[HISS+SOC] PbZn3Se4 (P-43m), on the lattice of PbZn3S4: computed band gap = 1.0 eV
[PET-OMAD-S+D3(BJ) (machine-learned potential)] Cd5HgS4Se2 (P3m1, no. 156) (remark: without LO-TO splitting): highest zone-center phonon frequency = 302 cm⁻¹
[PBEsol] WMoIrPt (Pmmm): density of states within about 0.2 eV of the Fermi level = 0.605 states/eV per atom, mean Fermi velocity = 4.873 10⁵ m/s, shear modulus (Hill average) = 193.7 GPa, Young's modulus (Hill average) = 487.4 GPa, Drude plasma energy (mean over directions) = 6.241 eV, resistivity times mean free path, ρλ (mean over directions) = 9.055 10⁻¹⁶ Ω m²
[PET-OMat-S (machine-learned potential)] Sc3RuGa2Al3 (P-62m, no. 189): lowest optical phonon at the zone centre (negative if imaginary) = 136.8 cm⁻¹
[r²SCAN] CdZnHg2STe3 (Amm2, no. 38): volume = 31 Å³ per atom
[SevenNet-l3i5 (machine-learned potential)] Ba3SrAu2O4Cl2 (Cm, no. 8) (remark: without LO-TO splitting): highest zone-center phonon frequency = 537 cm⁻¹
[PBEsol] VNbC2 (I41/amd, no. 141): lowest optical phonon at the zone centre (negative if imaginary) = 206.7 cm⁻¹
[PBEsol] Ba4Tl3InP4 (Cm, no. 8): formation energy = -0.7 eV per atom
[PET-OMAD-S+D3(BJ) (machine-learned potential)] NiAs-type BaO (P63/mmc, no. 194), -1% (10-10) biaxial strain (remark: without LO-TO splitting): highest zone-center phonon frequency = 434 cm⁻¹ [measured: unstrained BaO (Fm-3m): highest zone-centre phonon = 146 cm⁻¹ (infrared TO mode)]
[r²SCAN] LiMgN3O6 (R3m, no. 160): mean electron effective mass = 2.75 electron masses
[r²SCAN] Mg2CdZnO4 (P-42m, no. 111) (remark: without LO-TO splitting): highest zone-center phonon frequency = 535 cm⁻¹
[PBEsol] ZrGaAl (P4/nmm, no. 129): elastic constant C33 = 232.6 GPa, elastic constant C44 = 39.66 GPa, Drude plasma energy (mean over directions) = 3.673 eV, Drude plasma energy (in the basal plane) = 3.486 eV, Drude plasma energy (along c) = 4.021 eV, resistivity times mean free path, ρλ (mean over directions) = 17.36 10⁻¹⁶ Ω m²